| formula | space group | functional | result | observed |
|---|---|---|---|---|
| Ba3V2O8 | R-3m | r²SCAN+rVV10 | orientationally averaged coefficient of linear thermal expansion αL at 300 K from fully quasiharmonic r²SCAN calculations 15.2 10⁻⁶/K; absolute ratio of negative- to positive-Grüneisen mode contributions to thermal expansion at 300 K, calculated with r²SCAN 0.00 % | - |
| Hf2AsTe2 | R-3m | r²SCAN+rVV10 | orientationally averaged coefficient of linear thermal expansion αL at 300 K from fully quasiharmonic r²SCAN calculations 11.0 10⁻⁶/K; absolute ratio of negative- to positive-Grüneisen mode contributions to thermal expansion at 300 K, calculated with r²SCAN 0.00 %; minimum eigenvalue of the thermal expansion tensor at T = 300 K calculated with r2SCAN 10.0 10⁻⁶/K; r2SCAN linear thermal expansion coefficient (LTEC) along the direction of maximum expansion at 300 K 10.2 10⁻⁶/K | - |
| Lu2Sn2O7 | Fd-3m | r²SCAN | orientationally averaged coefficient of linear thermal expansion αL at 300 K from fully quasiharmonic r²SCAN calculations 9.8 10⁻⁶/K; absolute ratio of negative- to positive-Grüneisen mode contributions to thermal expansion at 300 K, calculated with r²SCAN 0.00 % | linear thermal expansion coefficient 8.97 10⁻⁶/K (powder, 298 to 1273 K, high-temperature X-ray diffraction) |
| Zr2AlSi | Amm2 | r²SCAN | orientationally averaged coefficient of linear thermal expansion αL at 300 K from fully quasiharmonic r²SCAN calculations 7.5 10⁻⁶/K; absolute ratio of negative- to positive-Grüneisen mode contributions to thermal expansion at 300 K, calculated with r²SCAN 0.00 %; minimum eigenvalue of the thermal expansion tensor at T = 300 K calculated with r2SCAN 6.4 10⁻⁶/K; r2SCAN linear thermal expansion coefficient (LTEC) along the direction of maximum expansion at 300 K 8.2 10⁻⁶/K | - |
| pyrochlore Pr2Zr2O7 | - | r²SCAN | orientationally averaged coefficient of linear thermal expansion αL at 300 K from fully quasiharmonic r²SCAN calculations 12.3 10⁻⁶/K; absolute ratio of negative- to positive-Grüneisen mode contributions to thermal expansion at 300 K, calculated with r²SCAN 0.00 % | - |
| MgGaAlO4 | P4122 | r²SCAN | orientationally averaged coefficient of linear thermal expansion αL at 300 K from fully quasiharmonic r²SCAN calculations 5.8 10⁻⁶/K; absolute ratio of negative- to positive-Grüneisen mode contributions to thermal expansion at 300 K, calculated with r²SCAN 0.00 % | - |